Formula & Space group & Case & Functional & Remark & Result & lab value \\
\hline
Sc$_{2}$Se$_{3}$ & - & 2D sheet, parallel-stacked bilayer, Se on top of Sc & rev-vdW-DF2 & - & electron affinity 5.2 eV & - \\
LiSmTeSe & R3m & 1 + 1 superlattice & PET-OMat-S (machine-learned potential) & - & bulk modulus 35 GPa & - \\
KCs$_{5}$SbAs & P3m1 & 2:2 superlattice & PET-OMat-S (machine-learned potential) & - & mean atomic volume 52 A^3/atom & - \\
SnCdPb$_{2}$Se$_{2}$S$_{2}$ & Pm & 1:1 superlattice & DFT (PBEsol) & - & ΔH$_{f}$ -0.5 eV/atom & - \\
RuNbO$_{4}$ & Cmmm & 1:1 superlattice & PBEsol+DMFT & - & max. long-lived d moment (PM state) 0.862 Bohr magnetons; largest instantaneous d-shell magnetic moment 1.392 Bohr magnetons & - \\
Te2As2S & - & sheet, two layers, turned 180°, Te over S & HSE06+D3 & - & electron affinity 3.8 eV & - \\
KTlS & Pnma & - & rSCAN & - & calculated band-gap energy 1.6 eV & - \\
Ga$_{3}$Rh$_{2}$Ir & P4/mmm & - & DFT (PBEsol) & - & elastic modulus C$_{33}$ 292.4 GPa; elastic modulus C$_{44}$ 76.87 GPa; Poisson's ratio from the Hill-averaged bulk and shear moduli 0.360; isotropic aggregate V$_{P}$ 5.028 km/s; speed of sound (shear waves, polycrystal) 2.354 km/s; Debye temperature from elastic constants 331.0 K & - \\
ordered InAl0.5Ga0.5NAs & Pc, monoclinic & 2/2 superlattice & DFT (PBEsol) & - & mean atomic volume 19 A^3/atom & - \\
Al$_{4}$In$_{2}$YGd & P4/mmm & 1:1 superlattice & hybrid DFT (HSE06) & - & ΔH$_{f}$ -0.4 eV/atom & - \\
Pd4Ag2ZnHg & Pmma & 2 + 2 superlattice & DFT (r2SCAN) & - & ΔH$_{f}$ -0.3 eV/atom & - \\
SnTi$_{2}$ & P6$_{3}$/mmc & - & DFT (PBEsol) & - & mean atomic volume 18 A^3/atom & volume = 17.81 Å³/atom (diffraction) \\
Cu$_{3}$NiPt$_{4}$ & P4/mmm & - & SevenNet-0 (machine-learned potential) & - & elastic modulus C$_{44}$ 74.48 GPa; maximum zone-centre phonon frequency ω$_{max}$ of the modelled cell 219.1 cm^-1; Poisson's ratio from the Hill-averaged bulk and shear moduli 0.366; isotropic aggregate V$_{P}$ 4.328 km/s; speed of sound (shear waves, polycrystal) 1.988 km/s; Debye temperature from elastic constants 277.4 K & - \\
IrFe$_{3}$Hf$_{4}$ & P4/mmm & - & DFT (PBEsol) & - & calculated band-gap energy 0.0 eV & - \\
Hf2TiN & Cmmm & - & PET-OMAD-S (machine-learned potential) & - & mean atomic volume 16 A^3/atom & - \\
MoWSiGe3 & Amm2 & 1 + 1 superlattice & hybrid DFT (HSE06) & - & calculated band-gap energy 0.0 eV & - \\
Mg$_{2}$GeSiN$_{4}$ & I$\bar{4}$ & - & DFT (r2SCAN) & - & m$_{e}$* 0.40 m_0 & - \\
ZnRu$_{2}$V & Fm$\bar{3}$m & - & MS2 & doubtful: it includes the strain energy of another functional's geometry & ΔH$_{f}$ -0.3 eV/atom & - \\
TiTaV2Ge2 & P4mm & - & DFT (r2SCAN) & - & calculated band-gap energy 0.0 eV & - \\
beta-CuPd & - & - & DFT (PBEsol) & - & mean atomic volume 13 A^3/atom & volume = 13.34 Å³/atom (diffraction) \\
HfCoNiSi3 & R3m & - & DFT (r2SCAN) & - & density of states N(E) averaged over approximately E$_{F}$ ± 0.4 eV 0.353 states/eV per atom & - \\
GaAlN$_{2}$ & P3m1 & 3:3 superlattice & PET-MAD-S 1.6 (machine-learned potential) & - & G$_{H}$ 120.6 GPa; Young's modulus E in the Hill approximation 299.3 GPa; Poisson's ratio from the Hill-averaged bulk and shear moduli 0.241; estimated Vickers hardness (empirical correlation) 18.21 GPa; isotropic aggregate V$_{P}$ 8.632 km/s; speed of sound (shear waves, polycrystal) 5.041 km/s & - \\
MoAs$_{2}$ & P6$_{3}$/mmc & - & DFT (r2SCAN) & - & reflectivity at 589 nm 45.40 %; real part of the complex refractive index at 589 nm 4.314; imaginary refractive index (589 nm) 1.836; real part of the complex refractive index at 193 nm 1.359; imaginary refractive index (193 nm) 2.570 & - \\
HgIn$_{4}$SeTe$_{2}$ & P2/m & - & hybrid DFT (HSE06) & - & density of states N(E) averaged over approximately E$_{F}$ ± 0.4 eV 0.323 states/eV per atom & - \\